Formula	Space group	Case	measured	Method	Remark	Result
tetragonal Hg1 P1 Pd5	P4/mmm	Au_Hg, 1 of 4 replaced	-	LDA	-	DOS within ~0.4 eV of EF 0.458 states/eV per atom
Zr2V3Ir	P63/mmc	neutral V-on-Ir antisite, 36-atom cell	-	vdW-DF-cx	-	DOS within ~0.4 eV of EF 1.149 states/eV per atom
wolframite-type GaTaO4	P2/c	S_O (next to 1 Ga and 2 Ta), 12.5% S doping	undoped GaTaO4 (P2/c): band gap 4.61 eV (powder, diffuse reflectance)	PBEsol0	-	theoretical width of the largest electronic gap close to EF 3.703 eV; theoretical E_gap (HOMO-LUMO) 3.703 eV
monoclinic Au2 Co1 In3 Ni4	Pm	-	-	BLYP	-	net magnetization 0.2 Bohr magnetons per atom
monoclinic S7 Se1 V1 W3	Pm	v_S (q = 0) (site 2 of 7), supercell size: 24 atoms	-	GFN1-xTB (tight binding)	doubtful: it relaxed to a cell whose proportions differ from the given one's by over 8%	DOS within ~0.4 eV of EF 0.446 states/eV per atom
Ti2WAl	P4/mmm	-	-	PBEsol	-	cell volume per atom 16 Å³ per atom
GeSi12C3	Cm	B substituting for C (site 1 of 3), 1 in 6	-	HSE06	-	DOS within ~0.4 eV of EF 0.061 states/eV per atom
cubic In1 Mg1 Rh2	Fm-3m	-	-	LDA	-	DOS within ~0.4 eV of EF 0.378 states/eV per atom
hexagonal Co12 Nb1 Ta3	P-6m2	-	-	PBEsol	-	length of lattice vector a 5.102 Å; cell length c 8.196 Å
monoclinic Ag1 Ge1 S2 Se1	C2/m	-	-	r²SCAN+D3(BJ)	-	E_form -0.2 eV atom⁻¹
Y2NCl3	Pbcn	neutral N vacancy, 24-atom cell, from the pure elements	-	r2SCAN	-	defect formation energy 5.0 eV
SrSi6	Cmcm	Al substituting for Si (site 2 of 3), 1 in 36	-	LDA	doubtful: it includes the strain energy of another functional's geometry	substitution energy E_sub -0.1 eV